Calculated properties

We ran DFT-PBEsol on the (110) surface plane of SnNiCoZr (F-43m) (8.8 Å film) and found that its E_vac − EF is 4.00 eV.
When the (311) surface plane of L12 Pt₃Ti (7.1 Å film) is calculated with DFT-r2SCAN, the E_vac − EF is 4.94 eV. In experiments on Pt3Ti (Pm-3m), the work function is 5.02 eV (single crystal, (111) face, ultraviolet photoelectron spectroscopy).
When the (100) surface of Zr4TiIn3 (I4/mmm) (4.3 Å film) is calculated with DFT-PBEsol, the E_vac − EF is 3.83 eV.
We ran HSE03 on a slab cut parallel to the (11-20) plane of FePtO₂ (about 8 Å thick (on the ordered crystal's own axes)) (remark: doubtful: this k-mesh is coarse for a metal) and found that its E_vac − EF is 4.25 eV.